| Formula | Space group | Case | Theory | Remark | Result | experiment |
|---|---|---|---|---|---|---|
| hexagonal ordered W0.5Mo0.5STe | P-6m2 | - | rev-vdW-DF2 | - | computed gap between filled and empty levels 0.000 eV | - |
| orthorhombic ordered AlIn0.5Ga0.5NAs | Cmm2 | - | RPBE | doubtful: it includes the strain energy of another functional's geometry | energy of mixing from In3GaN2As2 and Al3GaN2As2 in the Cmm2 structure 10.85 meV/atom | - |
| hcp Mg(10-10) slab | - | 11.0 Å thick | PBEsol | - | density of states within about 0.2 eV of the Fermi level 0.409 states/eV per atom | - |
| triclinic ordered Ga0.5Al0.5As | P1 | neutral Al-site vacancy (site 2 of 3), relative to the pure elements, supercell of 24 atoms | SevenNet-l3i5 (machine-learned potential) | - | defect formation energy 2.5 eV | - |
| monoclinic ordered Ga0.75In0.25P | Cm | - | GFN1-xTB (tight binding) | - | volume 23 Å³/atom | - |
| MoSi2-type CuHf2(0 0 1) slab | I4/mmm | 22.3 Å thick | PBE | - | density of states within about 0.2 eV of the Fermi level 1.159 states/eV per atom | - |
| body-centered tetragonal In(0 0 1) slab | - | 9.1 Å thick | PW91 | doubtful | density of states within about 0.2 eV of the Fermi level 0.567 states/eV per atom | - |
| In3Al2As5 | Imm2 | - | LDA | doubtful: it includes the strain energy of another functional's geometry | energy of formation -0.3 eV/atom | - |
| trigonal AlIn2P3(10-10) slab | P-3m1 | 13.2 Å thick | PBE | - | density of states within about 0.2 eV of the Fermi level 0.266 states/eV per atom | - |
| tetragonal CuZrSiAs(1 0 0) slab | P4/nmm | 9.1 Å thick | PBEsol | - | mean distance to the nearest neighbour 2.511 Å; distance between the film's outermost nuclei 7.700 Å; shortest distance between two atoms 2.368 Å | - |
| trigonal TiMnSb2(11-20) slab | P-3m1 | 8.0 Å thick | PBE | - | work function 4.4 eV | - |
| rocksalt TaC(0 0 1) slab | Fm-3m | 13.4 Å thick | PBE | - | surface energy 1.5 J/m2 | TaC (phase not stated): mean surface energy = 1.29 J/m² (1373 K) |
| trigonal B4N3P | P3m1 | - | LDA | - | density of states within about 0.2 eV of the Fermi level 0.064 states/eV per atom | - |
| CuSn4 | Ccce | (110) surface, 8.5 Å film | AM05 | doubtful | density of states within about 0.2 eV of the Fermi level 0.416 states/eV per atom | - |
| 4H-GaSe | - | 2D slab, N = 2 layers | HSE06@PBE | - | computed smallest direct gap 2.382 eV | GaSe (P63mc): band gap = 3.0 eV (film, 2 layers, 77 K, scanning tunnelling spectroscopy) |
| Hg2ZnTe3 | - | (010) film, about 13 Å thick ({110} on the underlying cubic axes), with Se for the outermost Te | RPBE+D3 | - | computed band gap 0.6 eV | - |
| tetragonal VNb2CN2 | I4/mmm | neutral N-site vacancy, 30-atom simulation cell | PBE | - | density of states within about 0.4 eV of the Fermi level 0.553 states/eV per atom | - |
| CaRuO3 | Pnma | - | HSE06+D3(BJ) | - | net moment 0.4 μB/atom | - |
| rhombohedral ordered Mg0.5Zn0.5O | R3m | Mn on the Zn site, substituted fraction x = 1/7 | PBE+U | doubtful | computed widest gap near the Fermi level 1.196 eV | Mg0.5Zn0.5O (alloy): band gap = 4.5 eV (film) |
| HfZrTi2N4 | R-3m | neutral Hf vacancy, 32-atom cell | PBE | - | density of states within about 0.4 eV of the Fermi level 0.365 states/eV per atom | - |
| monoclinic NbHf2TiO8 | C2/m | F on the O site (next to 2 Hf and 1 Nb), 6.25% F substitution | LDA | doubtful | density of states within about 0.4 eV of the Fermi level 0.437 states/eV per atom | - |
| trigonal ordered In0.5Ga0.5As | P3m1 | - | PBE | - | energy of formation -0.3 eV/atom | - |
| trigonal In3P2Sb | P3m1 | S on the Sb site, +2% (0001) biaxial strain ({111} of the parent cubic lattice), 1 out of 4 replaced | LDA | doubtful: it includes the strain energy of another functional's geometry | substitution energy -0.8 eV | - |
| YCI | C2/m | - | PBE | doubtful: it includes the strain energy of another functional's geometry | energy of formation -1.0 eV/atom | - |
| monoclinic ordered TiSi0.75Ge0.25 | P2/m | - | PBEsol | - | energy of formation -0.6 eV/atom | - |
| tetragonal ordered MgSn0.5Si0.5N2 | I-4 | - | PET-MAD-S 1.6 (machine-learned potential) | - | bulk modulus 150 GPa | - |
| VS2 | P-3m1 | sheet, 3 layers | LDA | - | work function 5.8 eV | - |
| fcc Ru | - | - | PBE | - | density of states within about 0.4 eV of the Fermi level 1.128 states/eV per atom; shear modulus (Hill average) 179.0 GPa; Young's modulus (Hill average) 450.6 GPa; elastic constant C11 471.4 GPa; elastic constant C12 231.0 GPa; elastic constant C44 233.7 GPa | Ru (P63/mmc): shear modulus = 168.6 GPa, Young's modulus = 414 GPa (static) |
| tetragonal AgK | P4/mmm | - | LDA | - | resistivity times mean free path, ρλ (along c) 43.40 10⁻¹⁶ Ω m² | - |
| rhombohedral InCdYO4 | R3m | neutral In-site vacancy, relative to the pure elements, supercell of 28 atoms | LDA | - | defect formation energy 8.5 eV | - |
| monoclinic ordered Sn0.25Ge0.75Se0.5Te0.5 | Pm | - | r2SCAN+rVV10 | - | computed widest gap near the Fermi level 0.621 eV; computed gap between filled and empty levels 0.621 eV | - |
| t-ZrO2(1 0 0) slab | - | 9.1 Å thick | HSE06 | - | electron affinity 1.7 eV | ZrO2 (phase not stated): electron affinity = 2.07 eV |